{"formula": "Cs2PtF6", "sg": "Fm-3m", "xc": "DFT (PBEsol)", "volume [Å³ per atom]": 20.3}
{"formula": "Cd2PCl (11-20)", "sg": "R3m", "case": "6.5 Å thick film", "xc": "DFT (r2SCAN)", "calculated smallest direct gap [eV]": 1.702}
{"formula": "Nb2Ta4CN5", "sg": "Pm", "xc": "DFT (PBEsol)", "volume [Å³ per atom]": 11.4}
{"formula": "Au2Nb3", "case": "(001) slab, ~8 Å thick, outermost Au replaced by Zn", "xc": "DFT (PBEsol)", "calculated band gap [eV]": 0.00}
{"formula": "NbWMo", "sg": "P3m1", "case": "(11-20) surface, 6.7 Å film", "xc": "DFT (r2SCAN)", "remark": "doubtful: it includes the strain energy of another functional's geometry", "surface energy [J/m²]": 3.06}
{"formula": "Pb3S2Se", "sg": "P-3m1", "case": "(11-20) surface, 6.3 Å film", "xc": "DFT (PBEsol)", "mean distance to the nearest neighbour [Å]": 2.871, "distance between the film's outermost nuclei [Å]": 4.203, "shortest distance between two atoms [Å]": 2.843}
{"formula": "PtCoOSe", "sg": "R3m", "xc": "PET-MAD-S 1.6 (machine-learned potential)", "remark": "without LO-TO splitting", "highest zone-center phonon [cm⁻¹]": 623}
{"formula": "bismuth(III) bromide", "sg": "P-31m", "xc": "vdW-DF-cx", "calculated smallest direct gap [eV]": 2.560}
{"formula": "Al2Ti4CN (10-10)", "sg": "P-3m1", "case": "5.2 Å thick film", "xc": "DFT (PBE)", "remark": "doubtful: it includes the strain energy of another functional's geometry", "surface energy [J/m²]": 2.36}
{"formula": "Ga2PAs (11-20)", "sg": "P3m1", "case": "7.8 Å thick film", "xc": "PBE+D3(BJ)", "calculated band gap [eV]": 1.62, "experiment": "bulk Ga2PAs (alloy, F-43m): band gap = 2.0 eV (300 K)"}
{"formula": "hcp copper (11-20)", "case": "6.4 Å thick film", "xc": "DFT (PBE)", "density of states within about 0.2 eV of the Fermi level [states/eV per atom]": 0.343}
{"formula": "C15 V2Ta", "sg": "Fd-3m", "case": "neutral point defect H_i, simulation box of 24 atoms", "xc": "DFT (r2SCAN)", "density of states within about 0.4 eV of the Fermi level [states/eV per atom]": 1.232}
{"formula": "HfCoNiSi2", "sg": "I-4m2", "case": "neutral Hf vacancy, 25-atom cell", "xc": "DFT (PBE)", "density of states within about 0.4 eV of the Fermi level [states/eV per atom]": 0.668}
{"formula": "AlIn4P2As3", "sg": "Cm", "xc": "DFT (r2SCAN)", "lattice constant a [Å]": 21.84, "lattice constant b [Å]": 4.189, "lattice constant c [Å]": 5.931, "density [g/cm³]": 4.914, "mean distance to the nearest neighbour [Å]": 2.520, "β of the conventional cell [°]": 105.7}
{"formula": "NiCoMn (11-20)", "sg": "P3m1", "case": "3.6 Å thick film", "xc": "DFT (PBEsol)", "work function [eV]": 4.25}
{"formula": "Mo2WSe6", "sg": "Cm", "case": "atomically thin sheet, layer count 1", "xc": "PBE+D3(BJ)", "cleavage energy [J/m²]": 0.55}
{"formula": "SnHfS4", "sg": "Imma", "case": "point defect Sb_Sn, site fraction 1/4", "xc": "DFT (PBEsol)", "lattice constant a [Å]": 7.217, "lattice constant b [Å]": 7.305, "lattice constant c [Å]": 10.45, "mean distance from the doped site to its 6 nearest neighbours [Å]": 2.593, "change in volume per atom [%]": 0.470}
{"formula": "Al2ZnSe2Te2", "sg": "C2", "case": "point defect Si_Al (site 1 of 2), 10% Si-doped", "xc": "PW91", "remark": "doubtful: the moment doesn't fit the electron count, so bands are partly filled on this k-mesh", "net spin moment of the cell [μB]": 0.711, "largest spin moment on one atom [μB]": 0.115}
{"formula": "MoTiS2Se2", "sg": "P-6m2", "case": "neutral point defect Se_S, simulation box of 24 atoms", "xc": "DFT (LDA)", "density of states within about 0.4 eV of the Fermi level [states/eV per atom]": 0.383}
{"formula": "InSc2Y3N6", "sg": "Cm", "xc": "DFT (PBEsol)", "remark": "doubtful: it includes the strain energy of another functional's geometry", "energy of mixing from Sc5InN6 and Y5InN6 in the C2/m structure [meV/atom]": 42.98}
{"formula": "Zn2CdS3", "sg": "R3", "case": "point defect Hg_Zn (site 2 of 2), site fraction 1/8", "xc": "DFT (PBE)", "calculated widest gap near the Fermi level [eV]": 1.208, "calculated gap between filled and empty levels [eV]": 1.208}
{"formula": "NiPd (10-10)", "sg": "R-3m", "case": "6.1 Å thick film", "xc": "DFT (PBEsol)", "surface energy [J/m²]": 2.02}
{"formula": "SnGeTeSe", "sg": "Pm", "xc": "r2SCAN+rVV10", "remark": "doubtful: it includes the strain energy of another functional's geometry", "energy of mixing from SnGeSe2 and SnGeTe2 in the Pmn21 structure [meV/atom]": 14.19}
{"formula": "Bi2Sb2SeTe5", "sg": "Pm", "case": "atomically thin sheet, 2 ML", "xc": "r2SCAN+D3(BJ)", "remark": "doubtful", "ionization energy [eV]": 5.21}
{"formula": "Ni2PI", "sg": "Pmn21", "xc": "r2SCAN+rVV10", "calculated band gap [eV]": 0.00}
{"formula": "2H-WSe2", "sg": "P63/mmc", "case": "neutral Se-on-W antisite, 24-atom cell, W-rich", "xc": "DFT (LDA)", "remark": "doubtful: it includes the strain energy of another functional's geometry", "formation energy [eV]": 5.69}
{"formula": "sodium zinc antimonide", "case": "(100) slab, ~9 Å thick, outermost Zn replaced by Hg", "xc": "DFT (LDA)", "work function [eV]": 3.73}
{"formula": "CdPb3Te4 (100)", "sg": "C2/m", "case": "7.3 Å thick film", "xc": "DFT (PBEsol)", "surface energy [J/m²]": 0.48}
{"formula": "IrRhO4", "sg": "Cmmm", "case": "neutral point defect N_i, simulation box of 24 atoms", "xc": "RPBE", "density of states within about 0.4 eV of the Fermi level [states/eV per atom]": 0.465}
{"formula": "fcc nickel (110)", "case": "3.7 Å thick film", "xc": "DFT (PBEsol)", "magnetic moment [μB per atom]": 0.74}
{"formula": "Ti3WO8", "sg": "C222", "xc": "DFT (PBEsol)", "formation energy [eV per atom]": -2.81}
{"formula": "KNa3In4Te8", "sg": "P422", "xc": "DFT (r2SCAN)", "formation energy [eV per atom]": -0.78}